Computed values

We ran BLYP on trigonal TiSi2TaC4 (space group P3m1) (under biaxial strain of -1.6% in the (11-20) plane) and found that its density of states within about 0.2 eV of the Fermi level is 0.283 states/eV per atom.
We ran r²SCAN on orthorhombic Al-Cu compound AlCu (space group Pmmn) (under biaxial strain of +3.6% in the (010) plane) (remark: doubtful) and found that its energy relative to the unstrained cell is 14.64 meV/atom.
When monoclinic ordered Sn0.5Si0.5O2 (space group P2) (under biaxial strain of -1.6% in the (100) plane) is calculated with HSE, the computed smallest direct gap is 4.005 eV.
When orthorhombic SVO4F (space group Pnma) is calculated with PBE+U, the formation energy is -2.31 eV/atom.
We ran GGA-PBE on CsLuS2O8 (space group C2/m) (+1.5% biaxial strain in the (100) plane) and found that its energy relative to the unstrained cell is 0.856 meV/atom and its mean in-plane stress, positive in tension is 0.756 GPa.
When trigonal titanium niobium nitride Ti2NbN3 (space group P-3m1) (under biaxial strain of -0.5% in the (0001) plane) is calculated with GGA-PBE (remark: doubtful), the energy relative to the unstrained cell is 1.004 meV/atom.
When tetragonal InGa5As2N8 (space group P-42m) is calculated with DFT-LDA, the density of states within about 0.4 eV of the Fermi level is 0.148 states/eV per atom.
When trigonal Mg2Pb2Se3Te (space group P3m1) is calculated with DFT-LDA (remark: doubtful: it includes the strain energy of another functional's geometry), the formation energy is -0.64 eV/atom.
We ran GGA-PBEsol on tetragonal hafnium niobium oxide HfNbO4 (space group P-4m2) (ε = +3.6% along [001], all other strain components zero) and found that its density of states within about 0.2 eV of the Fermi level is 0.650 states/eV per atom, its energy relative to the unstrained cell is 11.40 meV/atom and its uniaxial stress, positive in tension is 9.468 GPa.
We ran HSE06@PBE on β-Si3N4 (space group P63/m) (+1.5% shear strain between [1-100] and [11-20]) and found that its computed smallest direct gap is 5.957 eV. In the lab, unstrained Si3N4 (Fd-3m) shows a band gap of 4.85 eV (powder, soft X-ray emission and absorption).
When orthorhombic lutetium orthoniobate (space group Cmmm) is calculated with r²SCAN (remark: doubtful), the hole mass (harmonic mean over directions) is 2.573 m_e.
When RuCo4Ni2 (space group Cm) is calculated with DFT-LDA, the density of states within about 0.2 eV of the Fermi level is 1.417 states/eV per atom, the spin polarisation near the Fermi level is -20.39 % and the largest spin moment on one atom is 1.403 μB.
When triclinic CdZnNbVO7 (space group P1) (ε_biax = -3% in the (001) plane, all other strains zero) is calculated with r2SCAN+rVV10, the mean electron effective mass is 2.05 m_e.
When orthorhombic niobium zirconium oxide NbZr3O8 (space group Pmm2) is calculated with WC (remark: doubtful: it includes the strain energy of another functional's geometry), the formation energy is -3.28 eV/atom.
When Ba10InAl10Sn (space group Pmm2) is calculated with r²SCAN, the density is 4.309 g/cm³, the mean distance to the nearest neighbour is 3.185 Å, the lattice constant a is 6.086 Å, the lattice constant b is 11.22 Å, the lattice constant c is 10.59 Å and the mean distance from the Sn site to its 5 nearest neighbours is 3.581 Å.
When calcite-type VBO3 (space group R-3c) is calculated with GGA-PBEsol, the lattice constant a is 4.602 Å, the lattice constant c is 14.38 Å, the density is 4.147 g/cm³ and the mean distance to the nearest neighbour is 1.510 Å. Experiment gives it a = 4.573, c = 14.32 Å (diffraction).
We ran SevenNet-0 (machine-learned potential) on trigonal ordered Ge0.25Si0.75 (space group P3m1) (under biaxial strain of -1% in the (10-10) plane) and found that its lowest optical phonon at the zone centre (negative if imaginary) is 113.3 cm⁻¹.
We ran GGA-PBEsol on orthorhombic Zr-Ag-Hg compound Zr3Ag3Hg2 (space group Pmm2) and found that its lattice constant a is 4.956 Å, its lattice constant b is 5.871 Å, its lattice constant c is 5.351 Å, its density is 10.65 g/cm³ and its mean distance to the nearest neighbour is 2.901 Å.
We ran PET-OMat-S (machine-learned potential) on HfMoTi2O8 (space group P2) (remark: without LO-TO splitting) and found that its highest zone-center phonon frequency is 778 cm-1.
We ran GGA-PBEsol on tetragonal strontium titanium tantalum oxide Sr2TiTaO6 (space group P4/mmm) (under biaxial strain of -0.75% in the (001) plane) and found that its lattice constant a is 3.937 Å, its lattice constant c is 7.970 Å, its density is 6.720 g/cm³, its mean distance to the nearest neighbour is 2.118 Å, its shortest distance from O to its first shell of neighbours is 1.969 Å and its longest distance from O to its first shell of neighbours is 1.993 Å.
When CuHg3S4 (space group Pmm2) (+2% biaxial strain in the (010) plane, other dimensions held) is calculated with GGA-PBE, the density of states within about 0.2 eV of the Fermi level is 0.433 states/eV per atom.
We ran GGA-PBEsol on monoclinic Mn-Fe-Co compound MnFe3Co4 (space group Cm) (remark: doubtful) and found that its density of states within about 0.2 eV of the Fermi level is 1.046 states/eV per atom.
We ran EAM (force field) on orthorhombic Fe-Co-Pt compound Fe4Co3Pt (space group Cmmm) and found that its shear modulus (Hill average) is 76.69 GPa, its Young's modulus (Hill average) is 205.4 GPa, its Poisson's ratio (Hill average) is 0.339, its longitudinal speed of sound in a polycrystal is 5.399 km/s, its transverse speed of sound in a polycrystal is 2.664 km/s and its elastic Debye temperature is 395.3 K.
When MoZrN2 (space group P4/mmm) (on the lattice of HfZrN2) is calculated with PET-OMat-S (machine-learned potential), the shear modulus (Hill average) is 83.21 GPa, the Young's modulus (Hill average) is 217.3 GPa, the elastic constant C11 is 300.1 GPa, the elastic constant C12 is 165.0 GPa, the elastic constant C13 is 94.31 GPa and the elastic constant C33 is 372.9 GPa.